Simulation summary

Formula; Symmetry; Theory; Remark; Net magnetic moment [μB/atom]; measured
Cu5Pd5Sm2; Pmmm; r2SCAN meta-GGA; 4f moments left out; 0.00; -
SrAuIn; Pnma; r2SCAN meta-GGA; -; 0.00; -
samarium stannate; P21/c; r2SCAN meta-GGA; 4f moments left out; 0.00; -
La3Rh2; R-3; r2SCAN meta-GGA; the magnetic order is undecided; 0.04; -
Na3Te4U; P2/c; r2SCAN meta-GGA; -; 0.00; -
PtRbSn2; Cmcm; r²SCAN+rVV10; -; 0.00; -
La2NTl; Cmcm; r2SCAN meta-GGA; -; 0.00; -
Al16Hf6Os7; Fm-3m; DFT (PBEsol); -; 0.00; -
Cu3S3TeV; R3m; r2SCAN meta-GGA; -; 0.00; -
L12 FeNi3; Pm-3m; r2SCAN meta-GGA; -; 1.33; saturation moment per atom = 1.183 μB (magnetic induction)
DyMn2Si2; I4/mmm; r2SCAN meta-GGA; 4f moments left out; 0.00; saturation moment per atom = 1.31 μB (ThCr2Si2 type, powder, 4.2 K, at 20 kOe, Faraday method)
monoclinic gadolinium oxide; C2/m; r²SCAN+rVV10; the magnetic order is undecided; 0.00; -
Ge2OSr6; P21/c; r²SCAN+rVV10; -; 0.00; -
As2OZr6; C2/m; DFT (PBEsol); -; 0.00; -
O16RhZn7; P-1; r2SCAN meta-GGA; the magnetic order is undecided; 0.04; -
Ga5Ni3Zr2; Cmc21; r2SCAN meta-GGA; -; 0.00; -